When tetragonal Co2AlGe (cobalt aluminum germanide) (P4/mmm, #123) is calculated with GGA-PBEsol (remark: without LO-TO splitting), the highest zone-center phonon frequency is 354 cm⁻¹.
We ran r²SCAN+D3(BJ) on ZnCu2SiS4 (Pmn21) (remark: without LO-TO splitting) and found that its highest zone-center phonon frequency is 526 cm⁻¹.
When Ti3C2N (I4/mmm) is calculated with GGA-PBEsol (remark: without LO-TO splitting), the highest zone-center phonon frequency is 656 cm⁻¹.
We ran GFN1-xTB (tight binding) on tetragonal Cu2ZnBr4 (copper zinc bromide) (P-42m, #111) (remark: without LO-TO splitting) and found that its highest zone-center phonon frequency is 189 cm⁻¹.
When rhombohedral In (indium) (R-3m, #166) is calculated with PET-OMat-S (machine-learned potential) (remark: without LO-TO splitting), the highest zone-center phonon frequency is 167 cm⁻¹.
When hexagonal Y2Ag2Te (yttrium silver telluride) (P-6m2, #187) (keeping the Y2Cu2Te lattice) is calculated with HSE06 (remark: without LO-TO splitting), the highest zone-center phonon frequency is 313 cm⁻¹.
We ran r²SCAN+D3(BJ)-ATM on rhombohedral CdS (cadmium sulphide) (R3m, #160) (remark: without LO-TO splitting) and found that its highest zone-center phonon frequency is 299 cm⁻¹. Measurements on CdS (F-43m) find a highest zone-centre phonon of 246 cm⁻¹ (film, 4.1 nm, 100 K, in situ resonant Raman).
When cubic FeTaF6 (iron tantalum fluoride) (Fm-3m, #225) (uniaxial ε_[001] = +2%, ε_⊥ = 0) is calculated with r²SCAN (remark: doubtful: the run may have ended in a false, metastable or unconverged electronic or spin state; without LO-TO splitting), the highest zone-center phonon frequency is 576 cm⁻¹.